ScNbO4 (Cmc2_1) (ε_biax = +1.6% in the (001) plane) was studied in HSEsol, where its volume equals 12.6 Å³ per atom. ZrTaNb2N4 (P4mm) was studied in GGA-PBEsol, where its volume equals 10.8 Å³ per atom. GaBiTe2 (C2/m) was studied in GGA-PBEsol, where its volume equals 29.7 Å³ per atom. GeO2 (Pa-3) was studied in LAK, where its volume equals 8.8 Å³ per atom. Measurements on GeO2 (P42/mnm) find a volume of 9.22 Å³/atom (diffraction). HfTa2Ge2Si4 (C222) was studied in OFR2, where its volume equals 15.3 Å³ per atom. TaSi (I4_1/amd) was studied in mBEEF, where its volume equals 15.0 Å³ per atom. Within GGA-PBEsol, ordered Hg0.5Zn0.5Se0.5S0.5 (Cc) (-2.4% strain applied along the [010] axis) is found to have a volume of 23.4 Å³ per atom. Au2InAlS2Se2 (C2) (-3% biaxial strain in the (010) plane) was studied in r²SCAN, where its volume equals 24.3 Å³ per atom. Within GGA-PBEsol, LaAlGe (I4_1md) is found to have a volume of 22.8 Å³ per atom. Measurements on it find a volume of 23.23 Å³/atom (diffraction). Within HSE, TaWMo2C4 (P2/m) is found to have a volume of 10.4 Å³ per atom. Within vdW-DF3-opt2, PtS2Cl2 (C2/m) (+2.4% strain applied along the [010] axis) is found to have a volume of 20.8 Å³ per atom. TaPt (P4/mmm) was studied in r²SCAN, where its volume equals 16.2 Å³ per atom. VIr3 (Pm-3m) was studied in MS2, where its volume equals 13.6 Å³ per atom. Experiment gives it a volume of 13.83 Å³/atom (diffraction). Within LDA, HfPt7 (Fm-3m) is found to have a volume of 15.2 Å³ per atom. zinc-blende MgSe (ε_biax = +2.25% in the (111) plane) was studied in PBEsol+D3, where its volume equals 26.6 Å³ per atom. Within GGA-PBEsol, TaGaCo2 (I4/mmm) is found to have a volume of 12.7 Å³ per atom. Experiment gives TaGaCo2 (Fm-3m) a volume of 12.99 Å³/atom (diffraction). V10CoNi (C2/m) was studied in r2SCAN+rVV10, where its volume equals 12.5 Å³ per atom. Within r²SCAN, CuZn2AlTe4 (I-42m) is found to have a volume of 28.0 Å³ per atom. wurtzite HgTe was studied in Stillinger-Weber (force field), where its volume equals 33.7 Å³ per atom. Measurements on HgTe (F-43m) find a volume of 33.85 Å³/atom (diffraction). Within BEEF-vdW, Mo2Ru4CuAl (R-3m) is found to have a volume of 14.2 Å³ per atom. Within r2SCAN+D3(BJ), RaSrPd2O6 (P3m1) is found to have a volume of 14.8 Å³ per atom. Within r²SCAN, SrAuZnGa2 (I-4m2) is found to have a volume of 20.8 Å³ per atom. Within GGA-PBEsol, MoTi4C5 (I4/m) is found to have a volume of 9.9 Å³ per atom. CuAlS2 (P4_2/m) was studied in r2SCAN+D4, where its volume equals 22.6 Å³ per atom. Experimentally, CuAlS2 (I-42d) has a volume of 18.38 Å³/atom (diffraction). Within TM, SrLaSbS (R3m) is found to have a volume of 31.0 Å³ per atom. Within r²SCAN, ordered Hg0.25Zn0.75S0.5Se0.5 (Pmm2) is found to have a volume of 22.6 Å³ per atom. Ru2AgCu3 (Amm2) (pressure: 6 GPa) was studied in PET-OMat-S (machine-learned potential), where its volume equals 13.3 Å³ per atom. Au2ZnSiS4 (I-42m) was studied in HSE, where its volume equals 20.6 Å³ per atom. ordered Mg0.5Cd0.5Se0.25S0.75 (Imm2) was studied in PET-OMAD-S (machine-learned potential), where its volume equals 19.4 Å³ per atom. Within HSE, Ta4Au (I4/m) (ε_biax = +2% in the (110) plane) is found to have a volume of 18.2 Å³ per atom. CoPb2 (I4/mcm) was studied in GGA-PBEsol, where its volume equals 20.1 Å³ per atom. HfZrRu2Sb2 (P-4m2) was studied in HSE, where its volume equals 20.6 Å³ per atom.